Ir2Co2NiAl5 (space group C2/m) was studied in PET-OMat-S (machine-learned potential) (remark: without LO-TO splitting), where its highest Γ-point phonon frequency equals 387 1/cm. α-WCl$_6$ (strained +6.75% in shear between [1$\bar{1}$00] and [11$\bar{2}$0]) was studied in mTASK (remark: doubtful), where its directionally averaged hole effective mass (harmonic mean) equals 3.609 m_0. Within HSE06, YGaSiGe (space group P4/mmm) (remark: doubtful: the k-mesh, or the interpolation on it, may be too coarse) is found to have a mean density of states in a window of roughly ±0.2 eV centred on E$_F$ of 0.388 states/eV per atom. Within PBEsol+D3, O$_2$ClF (space group Cc) (remark: without LO-TO splitting) is found to have a highest Γ-point phonon frequency of 1162 1/cm. γ-N was studied in r2SCAN50, where its calculated energy gap equals 13.06 eV. In experiments on N2 (Pa-3), the optical gap is 8.5 eV (film, 6 K, VUV absorption). Within rVV10, Fe$_2$Te (space group Cmcm) (lattice parameters set to Ni$_2$Te values) (remark: doubtful) is found to have a mean density of states in a window of roughly ±0.2 eV centred on E$_F$ of 0.682 states/eV per atom, an electron spin polarization in an energy window around E$_F$ of 0.18 % and a largest single-site spin moment (m$_{max}$) of 0.951 μB. Within PBEsol, CsBiSSe (space group R3m) ((0001) in-plane biaxial strain of +0.8%) is found to have a CBM effective mass of 0.19 m_0. Within r2SCAN, LaCoC$_2$ (space group P4/nmm) is found to have an average volume per atom of 12.9 Å^3/atom. ZnHfN$_2$ (space group P3m1) was studied in B3PW91, where its average volume per atom equals 12.1 Å^3/atom. B2 PdAl (space group Pm-3m) was studied in LDA, where its mean density of states in a window of roughly ±0.2 eV centred on E$_F$ equals 0.311 states/eV per atom and its average v$_F$ equals 10.54 10⁵ m/s. Within PBEsol, SiGe (space group I$\bar{4}$) is found to have an average volume per atom of 21.4 Å^3/atom. Within PET-OMat-S (machine-learned potential), Ga4B2P5Sb (space group P3m1) (remark: without LO-TO splitting) is found to have a highest Γ-point phonon frequency of 742 1/cm. Within MACE-MPA-0 (machine-learned potential), AlNbCN (space group C2/m) is found to have a K$_0$ of 246 GPa. Li2SnTe3 (space group Imm2) was studied in LDA, where its directionally averaged hole effective mass (harmonic mean) equals 0.829 m_0. Within rMS-RPBEl, MnRuRhGa (space group R3m) (12 GPa) is found to have a magnetic moment of 0.00 μ_B/atom. Within PBEsol, Ti$_2$WFe$_3$ (space group P4/mmm) (remark: without LO-TO splitting) is found to have a highest Γ-point phonon frequency of 343 1/cm. Within mTASK, Zr3Ga4 (space group Immm) is found to have a mean density of states in a window of roughly ±0.2 eV centred on E$_F$ of 0.374 states/eV per atom. Sb$_3$Se$_4$ (space group P6$_3$/m) was studied in PET-OMat-S (machine-learned potential), where its average volume per atom equals 28.6 Å^3/atom. Within PET-OMat-S (machine-learned potential), La$_3$FeAl$_2$O$_9$ (space group Cmmm) (remark: without LO-TO splitting) is found to have a highest Γ-point phonon frequency of 733 1/cm. Within HSE06, Cs2KRbSe6 (space group Cm) is found to have an average volume per atom of 36.7 Å^3/atom. Within PET-OMat-S+D3(BJ) (machine-learned potential), C18H16N2O4 (space group P-1) (at 4.5 GPa) is found to have a lowest ω$_{opt}$(Γ) (< 0 if imaginary) of 91.63 1/cm. Within PBEsol, ZrCo$_3$Al$_2$ (space group P4/mmm) is found to have an average volume per atom of 12.6 Å^3/atom. Within HSE06, CoNiPt$_2$ (space group P$\bar{1}$) is found to have a mean density of states in a window of roughly ±0.2 eV centred on E$_F$ of 0.291 states/eV per atom, an electron spin polarization in an energy window around E$_F$ of -13.80 % and a largest single-site spin moment (m$_{max}$) of 2.388 μB. PbMg$_2$Cl$_6$ (space group P$\bar{3}$1m) was studied in PBEsol, where its formation energy per atom equals -1.66 eV per atom.